First-principles data

r2SCANh predicts that CaSrO2 (R-3m, rhombohedral) has a calculated energy band gap of 4.71 eV.
r2SCAN meta-GGA predicts that Hf3C2Sb (P63/mmc, hexagonal) (-0.75% biaxial strain in the (0001) plane) has a relative change in the (0001) interplanar spacing of 0.505 %.
MS2 predicts that zircon VScO4 has a formation enthalpy of -3.01 eV atom⁻¹.
HSE06 hybrid DFT gives HfAg3NaTe4 (P-43m, cubic) (+0.8% uniaxial strain along [001]) an effective mass of electrons of 0.95 m₀.
OFR2 gives CuTa (Pm-3m, cubic) a reflectance (589 nm) of 55.24 %, an index of refraction at 589 nm of 3.073, a k (589 nm) of 3.297, an index of refraction at 193 nm of 1.613 and a k (193 nm) of 2.221.
PET-MAD-S 1.6 (machine-learned potential) gives Bi2Ag2CuFr3 (C2/m, monoclinic) an arithmetic mean of the Voigt and Reuss shear moduli of 5.14 GPa, a VRH-averaged elastic modulus E of 14.07 GPa, a Voigt-Reuss-Hill Poisson ratio ν_VRH of 0.368, a speed of sound (longitudinal, polycrystalline) of 1.845 km s⁻¹, a transverse elastic wave velocity in the polycrystal of 0.843 km s⁻¹ and a Debye temperature from elastic constants of 83.27 K.
PET-OMat-S (machine-learned potential) predicts that InAlZr4 (Pmma, orthorhombic) has a volume per atom of 21.6 Å³ per atom.
Measurements on Y2O3 (Ia-3) at ambient pressure find a band gap of 5.5 eV. HSE06 hybrid DFT predicts that monoclinic Y2O3 (C2/m, monoclinic) (at 5 GPa) has a calculated minimum direct band gap of 5.908 eV and a median optical transition energy of 10.84 eV.
DFT-LDA predicts that W2VSe4Te2 (P3m1, trigonal) has a magnetization M of 0.09 μB/atom.
TM predicts that Fe3Ir (P4/mmm) (+3.6% biaxial strain in the (001) plane, other dimensions held) has a calculated energy band gap of 0.00 eV.
vdW-DF3-opt1 predicts that WPdS2Se2 (P-3m1, trigonal) has an electronic density of states near the Fermi level (within about 0.2 eV) of 0.283 states/eV per atom.
r2SCAN+D3(BJ) gives C2H2Cl4 (P21/c) (remark: without LO-TO splitting) a maximum zone-center phonon frequency (no LO-TO splitting) of 3114 1/cm.
DD-RSH-CAM gives C4HN5 (P21/c) (+1.5% uniaxial strain along [100]) a calculated energy band gap of 7.08 eV.
HSE06 hybrid DFT predicts that Ni3IrTi4 (R-3m, rhombohedral) has an electronic density of states near the Fermi level (within about 0.2 eV) of 0.742 states/eV per atom.
BLYP predicts that Ir2As3N (P21) has an effective mass of electrons of 0.31 m₀.
MGGAC gives C12H7NO3 (P-1, triclinic) (at 3 GPa) a calculated energy band gap of 2.09 eV.
vdW-DF2 gives Ti2FeIr2PdZnGa (I212121) (+1.2% uniaxial strain along [100]) a magnetization M of 0.03 μB/atom.
DFT (PBEsol) gives GaLaB2O6 (R-3, rhombohedral) a formation enthalpy of -2.69 eV atom⁻¹.
When unstrained CuTlTe2 (phase not stated) is measured, the band gap is 0.9 eV. DFT (PBEsol) predicts that CuTlTe2 (I-42d) (on the lattice of CuInTe2) has a calculated energy band gap of 0.00 eV.
rVV10 gives C6H2Cl2O4 (P21/c, monoclinic) (at 1.5 GPa) a calculated energy band gap of 0.81 eV.
DFT (PBEsol) predicts that LiSr2AgO4 (P4/mmm) has a formation enthalpy of -1.90 eV atom⁻¹.
SG4 predicts that 211 MAX phase AlZr2C has an electronic density of states near the Fermi level (within about 0.2 eV) of 0.338 states/eV per atom.
MACE-MPA-0 (machine-learned potential) predicts that IrLaSbO6 (P312, trigonal) has a bulk elastic modulus of 130 GPa.
In experiments on ZrN (Fm-3m), the volume is 11.99 Å³/atom (diffraction). DFT (PBEsol) gives rocksalt ZrN a volume per atom of 11.8 Å³ per atom.
DFT-LDA gives MgSn2Zn3O6 (P4mm) a calculated energy band gap of 0.28 eV.
HSE06 hybrid DFT predicts that InHgAsS (R3m, rhombohedral) has a calculated energy band gap of 0.35 eV.
r2SCAN meta-GGA gives Al6AsN5 (Cm, monoclinic) a volume per atom of 12.0 Å³ per atom.
DFT (PBEsol) predicts that ScLuGe2O7 (C2, monoclinic) (remark: without LO-TO splitting) has a maximum zone-center phonon frequency (no LO-TO splitting) of 910 1/cm.
WC predicts that Ti3N (P6322) (remark: doubtful: it includes the strain energy of another functional's geometry) has a formation enthalpy of -1.20 eV atom⁻¹.
MACE-MPA-0 (machine-learned potential) gives Ti5CuNi2 (P4/mmm) a formation enthalpy of -0.17 eV atom⁻¹.
HSE06 hybrid DFT predicts that AlRu2Nb (Pm-3m, cubic) has a calculated energy band gap of 0.00 eV.
rVV10 gives C2H6Hg (P21/c, monoclinic) a volume per atom of 10.7 Å³ per atom.